Simulation summary

Formula & Symmetry & System & Method & Remark & Result & experiment \\
\hline
Ag2MgPd3 & P-3m1, No. 164 & - & hybrid DFT (HSE06) & - & lowest zone-center optical phonon frequency (negative if imaginary) 85.76 1/cm & - \\
HgSSe4Zn4 & R3m, No. 160 & +1% equibiaxial strain in (10-10) & hybrid DFT (HSE06) & - & lowest zone-center optical phonon frequency (negative if imaginary) 26.41 1/cm & - \\
Hg2MgSe2Te & Cmc2_1, No. 36 & - & PET-OMat-S (machine-learned potential) & without LO-TO splitting & ω_max(Γ) 267 1/cm & - \\
ilmenite-type zinc metagermanate & R-3, No. 148 & -1.5% equibiaxial strain in (11-20) & DFT (PBEsol) & - & ε(0) 14.3 & - \\
Al4AsB2P5 & P3m1, No. 156 & +0.75% equibiaxial strain in (0001) & DFT (PBEsol) & - & ΔE vs. the undeformed cell 1.160 meV/atom; mean in-plane stress σ∥ (positive = tensile) 1.377 GPa & - \\
Al2InN4Sc & R-3m, No. 166 & pressurized to 10 GPa & DFT (r2SCAN) & - & lattice parameter a 3.017 Å; unit-cell parameter c 29.69 Å; density ρ 5.744 g cm⁻³; average nearest-neighbor distance 2.098 Å; shortest Al–X distance (X in the first shell) 2.055 Å; distance from Al to its farthest first-shell neighbor 2.064 Å & - \\
B2Ru2Tb & I4/mmm, No. 139 & - & DFT (PBEsol) & - & DOS within ~0.2 eV of EF 1.657 states/eV per atom; electron spin polarization in an energy window around EF -65.62 %; Hill shear modulus 61.53 GPa; Young's modulus (Voigt–Reuss–Hill average) 145.6 GPa; elastic stiffness coefficient c11 180.4 GPa; elastic stiffness coefficient c12 14.07 GPa & - \\
Hf5S3Se5Te2 & P3m1, No. 156 & +3% equibiaxial strain in (0001) & vdW-DF-C09 & - & calculated bandgap 0.00 eV & - \\
GeInS3 & P-31m, No. 162 & - & r2SCAN+D3(BJ) & - & density ρ 4.140 g cm⁻³; average nearest-neighbor distance 2.313 Å; lattice parameter a 6.345 Å; unit-cell parameter c 6.527 Å; mean first-shell distance at the S site 2.237 Å & - \\
CIr3Sc & Pm-3m, No. 221 & - & DFT (r2SCAN) & - & ΔHf -0.29 eV atom⁻¹ & - \\
Rb2PdTeSe & Imm2 & - & TASK & doubtful & harmonic average of the effective mass of holes over crystal directions 1.285 mₑ & - \\
In2N5Sc2Y & R-3m, No. 166 & -1.5% equibiaxial strain in (0001) & hybrid DFT (HSE06) & - & calculated direct band gap 2.900 eV & - \\
O16Sc7Sr4Y & Pm, No. 6 & - & DFT (PBEsol) & - & mean atomic volume 12.5 A^3/atom & - \\
Ni2O7PbSn2 & I4/mmm, No. 139 & - & DFT (PBEsol) & not the ground state & ΔHf -1.15 eV atom⁻¹ & - \\
Co3AgC & Pm-3m & - & MACE-MPA-0 (machine-learned potential) & without LO-TO splitting & ω_max(Γ) 495 1/cm & - \\
Ca2NO3Ta & Cmcm, No. 63 & - & SevenNet-0 (machine-learned potential) & - & lowest zone-center optical phonon frequency (negative if imaginary) -143.6 1/cm & - \\
NaBiSn2O6 & R3 & - & SevenNet-0 (machine-learned potential) & - & Hill shear modulus 58.02 GPa; Young's modulus (Voigt–Reuss–Hill average) 149.3 GPa; elastic stiffness coefficient c11 215.1 GPa; elastic stiffness coefficient c12 102.0 GPa; elastic stiffness coefficient c13 70.71 GPa; elastic stiffness coefficient c33 155.9 GPa & - \\
Ag2GeHgSe3Te & Cm, No. 8 & pressurized to 3 GPa & HSE12 & - & mean atomic volume 26.2 A^3/atom & - \\
Se3SnTe3Zr2 & P3m1, No. 156 & - & r2SCAN+rVV10 & - & Hill shear modulus 16.41 GPa; Young's modulus (Voigt–Reuss–Hill average) 41.44 GPa; elastic stiffness coefficient c11 87.99 GPa; elastic stiffness coefficient c12 25.28 GPa; elastic stiffness coefficient c13 9.03 GPa; elastic stiffness coefficient c33 33.72 GPa & - \\
ScPd5As & P4/mmm & - & DFT (r2SCAN) & - & mean atomic volume 16.0 A^3/atom & - \\
Al2BaGa2Sr & P4mm, No. 99 & - & DFT (r2SCAN) & - & electron-phonon resistivity at 300 K 37.0 μΩ cm & - \\
CoIr3Ni & Cm & - & DFT (PBEsol) & - & net magnetization 0.27 Bohr magnetons per atom & - \\
copper thiogallate (CuGaS2) & R-3m, No. 166 & - & MACE-MPA-0 (machine-learned potential) & without LO-TO splitting & ω_max(Γ) 432 1/cm & CuGaS2 (chalcopyrite, I-42d): highest zone-centre phonon 372 cm⁻¹ (Raman spectroscopy) \\
RhV & Cmmm, No. 65 & - & hybrid DFT (HSE06) & doubtful: it includes the strain energy of another functional's geometry & ΔHf -0.57 eV atom⁻¹ & - \\
YRhAu2 & I4/mmm & - & r2SCAN+SOC & - & DOS within ~0.2 eV of EF 0.292 states/eV per atom; average vF 4.679 10⁵ m/s & - \\
Al2Cu2SeTe3 & C2, No. 5 & - & r2SCAN+D3(BJ)-ATM & - & mean atomic volume 25.5 A^3/atom & - \\
Ag3Mg2Nb & P4/mmm, No. 123 & lattice fixed to that of Mg2NbPd3 & DFT (r2SCAN) & - & phonon-limited basal-plane resistivity at 300 K 6.889 μΩ cm; phonon contribution to the c-axis resistivity at 300 K 19.01 μΩ cm; electronic mean free path ℓ at 300 K 14.50 nm & - \\
IrLaYZn & F-43m, No. 216 & - & LAK & - & ΔHf -0.61 eV atom⁻¹ & - \\
AlGaPt2 & P4/mmm, No. 123 & - & PET-OMat-S (machine-learned potential) & doubtful: the cell and its end members may not have kept one structure & enthalpy of mixing ΔH_mix from the Pm-3m end members PtAl and PtGa 12.51 meV/atom & - \\
CuO2SSi & Pmc2_1, No. 26 & pressurized to 4 GPa & AM05+U+SOC & - & DOS within ~0.2 eV of EF 0.286 states/eV per atom; largest atomic spin magnetic moment 0.235 μB; largest magnitude of the atomic orbital moment μL 0.041 μB & - \\
Cs2I4Se & I4/mmm, No. 139 & - & hybrid DFT (HSE06) & - & compression modulus 6 GPa & - \\
C2CsCu & P4_2/mmc, No. 131 & +0.75% axial strain in the [110] direction & DFT (PBEsol) & - & ΔE vs. the undeformed cell 0.020 meV/atom; σ_uniaxial (tensile > 0) 0.028 GPa & - \\